Ge2Sb2Te5 (Cm), (010) surface, 12.0 Å film by r²SCAN => electron affinity (EA) 4.1 eV
MoSi2-type FeAl2 (I4/mmm), (100) surface, 7.4 Å film by MACE-MPA-0 (machine-learned potential) => surface formation energy 2.0 J m-2
Nb3MoCo2 (Fmm2), (110) surface, 8.5 Å film by GGA-PBEsol => work function φ 4.3 eV
hexagonal SrGaAl (P-6m2, #187), (11-20) slab, slab thickness = 10.9 Å by DFT-LDA => DOS within ~0.2 eV of EF 0.869 states/eV per atom
Sb4Se3SI4 (Pm) by PET-MAD-S 1.6+D3(BJ) (machine-learned potential) => E_mix (ref. SbSeI and SbSI, both Pnma) 1.883 meV/atom
hexagonal HfZrNi2Al2 (P-62m, #189), neutral zirconium-site vacancy (V_Zr), 36-atom supercell, referenced to the pure elements by GGA-PBEsol => E_f 3.6 eV
monoclinic ordered FeTe0.5S1.5 (Pm, #6) by r²SCAN (remark: doubtful: it includes the strain energy of another functional's geometry) => ΔEf -0.3 eV/atom
tetragonal GdPd2P2 (I4/mmm, #139), (1 0 0) slab, slab thickness = 4.1 Å by GGA-PBE => work function φ 4.0 eV
trigonal ordered Ga0.25Al0.75N (P3m1, #156) by PBE0@PBE => calculated lowest direct band-gap energy E_dir 5.347 eV [expt.: Ga0.25Al0.75N (alloy, wurtzite, P63mc): band gap = 5.25 eV (film, 300 K, deep-UV photoluminescence)]
rhombohedral LiAgTa2O6 (R3, #146), neutral tantalum-site vacancy (V_Ta) (site 2 of 2), 40-atom supercell, referenced to the pure elements by DFT-LDA (remark: doubtful: it includes the strain energy of another functional's geometry) => E_f 14.4 eV
trigonal Al6P5N (P31m, #157) by PET-MAD-S 1.6 (machine-learned potential) => bulk modulus B 96 GPa
Ga3AlPAs3 (R3m), neutral P-on-As antisite (next to 1 Al and 3 Ga), 32-atom cell by r2SCAN+D3(BJ) => calculated widest DOS gap near the Fermi level EF 1.525 eV, calculated gap between the highest occupied and lowest unoccupied levels 1.525 eV
tetragonal MgNi2In (I4/mmm, #139) by SevenNet-l3i5 (machine-learned potential) => V/N 15 A^3/atom
trigonal Ga4Al4P7As (P3m1, #156), substitutional germanium on the phosphorus site (Ge_P) (site 3 of 7), 14.3% Ge substitution by PBE0 => calculated gap between the highest occupied and lowest unoccupied levels 0.000 eV
K2GeF6 (P-3m1), (10-10) surface, 14.6 Å film by RPBE (remark: doubtful: it includes the strain energy of another functional's geometry) => surface formation energy 0.2 J m-2
monoclinic ordered In0.5Ga0.5Sb (Cm, #8) by GGA-PBEsol => calculated energy band gap 0.0 eV [expt.: In0.5Ga0.5Sb (alloy, F-43m): band gap = 0.34 eV]
tetragonal ordered AlP0.5Sb0.5 (P-4m2, #115) by GGA-PBEsol => V/N 25 A^3/atom
monoclinic ordered Hf0.5Zr0.5O2 (P2_1, #4), (1 0 0) slab, slab thickness = 10.1 Å by GGA-PBEsol => electron affinity (EA) 3.7 eV
half-Heusler ScPdSb (F-43m) by MACE-MPA-0 (machine-learned potential) => bulk modulus B 96 GPa
WP (P-6m2), neutral P vacancy, 36-atom cell, W-rich by MACE-MPA-0 (machine-learned potential) => E_f 1.4 eV
fcc copper, (3 1 1) slab, slab thickness = 10.8 Å by GGA-PBEsol => work function φ 4.5 eV [expt.: work function = 4.42 eV ((311) face)]
tetragonal Zn2CdF2Br4 (I4/mmm, #139) by GGA-PBEsol => c33 118.5 GPa, c44 7.94 GPa, highest phonon frequency at q = 0 for the cell used in the calculation 509.8 cm^-1, ν (Hill average) 0.321, polycrystalline longitudinal elastic wave velocity vl 3.571 km s⁻¹, S-wave velocity of the polycrystalline material 1.834 km s⁻¹
SrHfO3 (Pnma), (100) surface, 11.5 Å film by PET-MAD-S 1.6+D3(BJ) (machine-learned potential) => surface formation energy 1.7 J m-2
GaSn, film, in (100) orientation,, ~11 Å thick by GGA-PBE => unit-cell parameter a 3.097 Å, length of lattice vector b 5.549 Å, mean NN distance 2.895 Å, thickness d from the bottommost to the topmost atom 8.699 Å